{"compound": "RbCuFeTe₂", "space_group": "I4̄m2", "method": "MS-PBEl", "remark": "not the ground state", "magnetization M [μ_B/atom]": 0.79}
{"compound": "CuBC₄N₄", "space_group": "P4̄3m", "system": "+1% equibiaxial strain in (110)", "method": "DFT (PBEsol)", "cell volume per atom [A^3/atom]": 15.5}
{"compound": "CO₂", "space_group": "P4₂/mnm", "method": "DFT-LDA", "remark": "doubtful", "orientationally averaged effective hole mass (harmonic average) [m_0]": 2.803}
{"compound": "alpha-MoB", "system": "uniaxial strain ε = -4.5% along [001]", "method": "HSE06 hybrid DFT", "cell volume per atom [A^3/atom]": 9.9, "experiment": "unstrained MoB (I41/amd): volume = 10.23 Å³/atom (diffraction)"}
{"compound": "NaLaZr₂O₆", "space_group": "R3", "system": "uniaxial strain ε = -0.75% along [11̄00]", "method": "HSE06 hybrid DFT", "calculated minimum vertical band gap [eV]": 5.654, "energy difference ΔE with respect to the unstrained lattice [meV/atom]": 0.541, "tension-positive uniaxial stress [GPa]": -1.573}
{"compound": "Sc2ZrPd", "space_group": "P4/mmm", "method": "PET-OMAD-S (machine-learned potential)", "Hill shear modulus [GPa]": 32.17, "VRH-averaged elastic modulus E [GPa]": 85.19, "C11 [GPa]": 124.8, "C12 [GPa]": 60.04, "C13 [GPa]": 70.59, "C33 [GPa]": 85.14}
{"compound": "NbSn₄S₆Se₄", "space_group": "P3m1", "system": "+3.6% shear deformation between [112̄0] and [11̄00]", "method": "HSE06+D3(BJ)", "calculated band gap Eg [eV]": 0.00}
{"compound": "GaBiTe₂", "space_group": "P1̄", "method": "DFT (PBEsol)", "heat of formation [eV/atom]": -0.10}
{"compound": "Cd3HgS4", "space_group": "Pm-3m", "method": "WC", "near-Fermi-level density of states (DOS, window half-width ≈ 0.2 eV) [states/eV per atom]": 0.149}
{"compound": "Au₃PO₄", "space_group": "P4̄3m", "method": "r2SCAN meta-GGA", "cell volume per atom [A^3/atom]": 14.7}
{"compound": "Sc₂Ni₉Ga", "space_group": "P4/mmm", "system": "+2.4% equibiaxial strain in (001)", "method": "HSEsol", "calculated band gap Eg [eV]": 0.00}
{"compound": "Sc₂Te₃", "space_group": "Fddd", "system": "+2.4% shear deformation between [100] and [001]", "method": "DFT (PBEsol)", "energy difference ΔE with respect to the unstrained lattice [meV/atom]": 1.546, "τ_shear [GPa]": 0.729}